crystal  space group  case  theory  result  observed
Li2BaZnSbAs  C2/m  no spin  PBE  calculated direct gap Eg^dir 0.35 eV  -
TlTaB2O6  Pmn21  -  HSE06  calculated direct gap Eg^dir 5.01 eV; volumetric mass density 5.89 g/cm^3; decomposition energy (negative if stable) -14 meV/atom  -
beryllium aluminum vanadium oxide BeAlVO4  Cmcm  -  r²SCAN+U  calculated direct gap Eg^dir 1.83 eV  -
MgZn(OH)4  Pm  -  r²SCAN+D3  calculated direct gap Eg^dir 3.87 eV  -
H3PO2  P2_1  -  HSE06  calculated direct gap Eg^dir 7.29 eV  -
Rb2CuInCl6  Fm-3m  -  HSE06  calculated direct gap Eg^dir 1.23 eV  -
RbBa2ThAs3  Cc  -  HSE06  calculated direct gap Eg^dir 1.19 eV  -
trinickel tellurate  R-3  -  r²SCAN+U  calculated direct gap Eg^dir 2.59 eV  Ni3TeO6 (R3): band gap 2.6 eV (single crystal, optical transmittance)
rubidium silver bismuth selenide RbAgBi2Se4  R-3m  -  HSE06  calculated direct gap Eg^dir 1.64 eV  -
rhombohedral chromic chloride  -  -  HSE06  calculated direct gap Eg^dir 3.95 eV  optical gap 1.76 eV (single crystal, low-temperature absorbance)
CsAuTe  Pmma  -  HSEsol  calculated direct gap Eg^dir 1.66 eV; volumetric mass density 6.45 g/cm^3; decomposition energy (negative if stable) -50 meV/atom  -
LaScMoO6  P21212  -  HSE06  calculated direct gap Eg^dir 3.99 eV  -
cesium beryllium sulfide Cs2Be3S4  Ibam  -  PBE  calculated direct gap Eg^dir 3.10 eV  -
KBS2O8  C2  -  HSE06  calculated direct gap Eg^dir 7.74 eV; volumetric mass density 2.31 g/cm^3; decomposition energy (negative if stable) 54 meV/atom  -
Y4GeTe4  P-3m1  -  HSE06  calculated direct gap Eg^dir 0.95 eV  -
cesium beryllium chloride CsBeCl3  Pm-3m  -  r2SCAN  calculated direct gap Eg^dir 3.09 eV  -
strontium chromium chloride Sr2CrCl6  P-1  -  r²SCAN+rVV10  calculated direct gap Eg^dir 1.70 eV  -
ZnTaO3F  P-1  -  HSE06  calculated direct gap Eg^dir 5.97 eV  -
KN3  C2/m  -  HSE06  calculated direct gap Eg^dir 5.29 eV  -
cesium molybdenum technetium arsenide CsMoTc2As3  P2_1/m  -  HSE06  calculated direct gap Eg^dir 0.50 eV  -
HeAlF3  Pm-3m  -  HSE06  calculated direct gap Eg^dir 12.07 eV  -
NaPH2  I-4  -  HSE06  calculated direct gap Eg^dir 3.45 eV  -
calcium chromium fluoride CaCrF5  C2/c  -  r²SCAN+rVV10  calculated direct gap Eg^dir 2.85 eV  -
In2ZrBr6  P21/c  -  HSE06  calculated direct gap Eg^dir 2.60 eV  -